* Al₃PtU₂ (P6₃/mmc): r2SCAN volume 19 Å³ per atom
* IrNi (P4/nmm): r2SCAN volume 13 Å³ per atom
* C₇H₆Cl₂N₂O (P2₁/c): r²SCAN+rVV10 volume 11 Å³ per atom
* B20 MnSi (P213): r2SCAN volume 12 Å³ per atom [experimental value: volume 11.82 Å³/atom (diffraction)]
* BP₂Ru₂Sr₂ (C2/m): r2SCAN volume 20 Å³ per atom
* La₃NiPd (C2/m): r2SCAN volume 27 Å³ per atom
* AlLa₂Mg₃Pd₂ (Cm): r2SCAN volume 23 Å³ per atom
* Sr3Ce2PuN6 (C2/m): r2SCAN volume 17 Å³ per atom
* As₄Pd₂Rh₂Sr₃ (P3̄m1): r2SCAN volume 22 Å³ per atom
* C₁₀H₁₄O₅ (Cc): r²SCAN+rVV10 volume 8 Å³ per atom
* Ir₂Nb₅V (P4̄m2): r2SCAN volume 16 Å³ per atom
* NO₂SrTa (Cc): r2SCAN volume 13 Å³ per atom
* Cu₂Pt₃ (P3̄m1): r2SCAN volume 14 Å³ per atom
* C₁₅H₁₃Br₃N₂O₃ (P1̄): r²SCAN+rVV10 volume 11 Å³ per atom
* AlBaFSi (P4/nmm): r2SCAN volume 22 Å³ per atom
* C16H8O10V2 (I4122): r²SCAN+rVV10 volume 19 Å³ per atom
* K₃LiTe₆Zr₂ (C2/m): r²SCAN+rVV10 volume 32 Å³ per atom
* RuZn₁₁Zr (C2/m): r2SCAN volume 15 Å³ per atom
* CdCuDy (P6̄2m): r2SCAN volume 20 Å³ per atom
* Al₂Hf₃Zr (Fmm2): r2SCAN volume 20 Å³ per atom
* B₇Na₃O₁₂ (P1̄): r2SCAN volume 11 Å³ per atom [experimental value: volume 10.55 Å³/atom (diffraction)]
* Al₂Pd₄YZn (R3̄m): r2SCAN volume 17 Å³ per atom
* Br₃Fr₄H (Cmmm): r²SCAN+rVV10 volume 47 Å³ per atom
* SrPb2NpO6 (R3): r²SCAN+U volume 17 Å³ per atom
* Heusler Au₂InLu: r2SCAN volume 20 Å³ per atom [experimental value: volume 19.84 Å³/atom (diffraction)]
* F₆GaRb₂V (R3̄m): r²SCAN+U volume 17 Å³ per atom
* BaCoIrGe2 (I-4m2): r2SCAN volume 21 Å³ per atom
* AuNSc₂Ti (P4/mmm): r2SCAN volume 16 Å³ per atom
* CCr₂HfP (Cmcm): r2SCAN volume 12 Å³ per atom
* Al₉Rh₂Y₃ (Immm): r2SCAN volume 18 Å³ per atom
* Ga₃MoRu₄ (I4/mmm): r2SCAN volume 14 Å³ per atom
* InSn (Cmmm): r2SCAN volume 27 Å³ per atom